[WC] SnAu₂Ag [Cmc2₁]: cell volume per atom = 19 Å³/atom
[DFT (LDA)] Zn₂Pb₂SeTe₃ [P3m1] (remark: doubtful: it includes the strain energy of another functional's geometry): formation enthalpy = -0.1 eV atom⁻¹
[B1WC] β-InSe [P6₃/mmc], at 0.5 GPa: calculated Eg = 1.2 eV [measured: InSe (P63/mmc) at ambient pressure: band gap = 1.27 eV (300 K, optical absorption)]
[PET-OMAD-S (machine-learned potential)] Cu₂C₃S₃ [P1̄]: lowest ω_opt(Γ) (< 0 if imaginary) = 42.87 cm-1